Calculated properties

| Crystal | Symmetry | Method | K0 [GPa] | experimental value |
|---|---|---|---|---|
| Sc3TlB | Pm-3m, No. 221 | r2SCAN | 82 | - |
| nitratine (NaNO3) | R-3c | r2SCAN+rVV10 | 36 | bulk modulus = 25.8 GPa (298 K) |
| KIn2Sn3 | P-3m1 | r2SCAN+rVV10 | 24 | - |
| antifluorite Na2Te | - | r2SCAN | 21 | - |
| Zn2TiON2 | P21, No. 4 | r2SCAN | 155 | - |
| Pb2Ga2S5 | Pbca | r2SCAN+rVV10 | 42 | - |
| Ca3AlN3 | P21/c, No. 14 | r2SCAN | 103 | - |
| Mg2CdZn2Te5 | I-4m2 | r2SCAN | 42 | - |
| HfTi7N8 | Fm-3m, No. 225 | r2SCAN | 291 | - |
| TiNi6Si | P4/mmm, No. 123 | r2SCAN | 227 | - |
| Gd3YO6 | R-3, No. 148 | r2SCAN | 142 | - |
| Cs2MnTe2 | Ibam, No. 72 | r2SCAN | 16 | - |
| La5CO4 | Immm, No. 71 | r2SCAN | 122 | - |
| Tb3Al | Pm-3m, No. 221 | r2SCAN | 51 | - |
| HfZr3O8 | P1, No. 1 | r2SCAN+rVV10 | 216 | - |
| Sc3P2 | Pnma, No. 62 | r2SCAN | 100 | - |
| Tb7MnBr12 | R-3 | r2SCAN | 20 | - |
| Bi2Ge3S6 | R3m, No. 160 | r2SCAN+rVV10 | 31 | - |
| monoclinic Ba2MgSi2O7 | - | r2SCAN+rVV10 | 85 | bulk modulus = 85 GPa (high-pressure synchrotron X-ray diffraction) |
| CsCu4Se3 | P4/mmm, No. 123 | r2SCAN | 43 | - |
| LaTe | P63/mmc, No. 194 | r2SCAN+rVV10 | 57 | LaTe (Fm-3m): bulk modulus = 60.6 GPa |
| NaSbP2Se6 | P21 | r2SCAN+rVV10 | 17 | - |
| Zr3TaC4 | R-3m | r2SCAN | 256 | - |
| Y10Sn3Te3 | P-62m, No. 189 | r2SCAN+rVV10 | 67 | - |